Computed values

trigonal Cd₂SSe (P3m1, trigonal), +0.5% uniaxial deformation along [0001] / MACE-MPA-0+D3(BJ) (machine-learned potential) (remark: without LO-TO splitting) / highest phonon wavenumber at q = 0 (without LO–TO splitting) 254 cm^-1
orthorhombic NiPdPtCo (Pmmm, orthorhombic) / EAM (force field) (remark: without LO-TO splitting) / highest phonon wavenumber at q = 0 (without LO–TO splitting) 258 cm^-1
tetragonal Sr₄As₂O (I4/mmm, tetragonal), +3% uniaxial deformation along [110] / PBEsol (remark: without LO-TO splitting) / highest phonon wavenumber at q = 0 (without LO–TO splitting) 337 cm^-1
HgCdSe2 (P3m1), at 2 GPa / PBE (remark: without LO-TO splitting) / highest phonon wavenumber at q = 0 (without LO–TO splitting) 182 cm^-1
fluorite-type CoSi2 (Fm-3m), +1.6% biaxial strain in the (001) plane, other dimensions held / PBEsol (remark: without LO-TO splitting) / highest phonon wavenumber at q = 0 (without LO–TO splitting) 330 cm^-1
orthorhombic Nb₃ZrSi₄ (Pmm2, orthorhombic) / PET-OMat-S (machine-learned potential) (remark: without LO-TO splitting) / highest phonon wavenumber at q = 0 (without LO–TO splitting) 387 cm^-1
zinc-blende GaN (F-43m) / PBE (remark: without LO-TO splitting) / highest phonon wavenumber at q = 0 (without LO–TO splitting) 517 cm^-1; vs lab value: highest zone-centre phonon 552 cm⁻¹
monoclinic ZnTl₂Br₄ (P2₁, monoclinic) / PBE (remark: without LO-TO splitting) / highest phonon wavenumber at q = 0 (without LO–TO splitting) 221 cm^-1
BaSiO3 (Amm2) / PBEsol (remark: without LO-TO splitting) / highest phonon wavenumber at q = 0 (without LO–TO splitting) 940 cm^-1
orthorhombic GeSi₂ (Imm2, orthorhombic), (001) biaxial strain, ε = -0.8% / Tersoff (force field) (remark: without LO-TO splitting) / highest phonon wavenumber at q = 0 (without LO–TO splitting) 520 cm^-1
tetragonal InAl (P4/mmm, tetragonal) / r2SCAN (remark: without LO-TO splitting) / highest phonon wavenumber at q = 0 (without LO–TO splitting) 213 cm^-1
tetragonal HfTiSr₂O₆ (P4mm, tetragonal) / LDA (remark: without LO-TO splitting) / highest phonon wavenumber at q = 0 (without LO–TO splitting) 851 cm^-1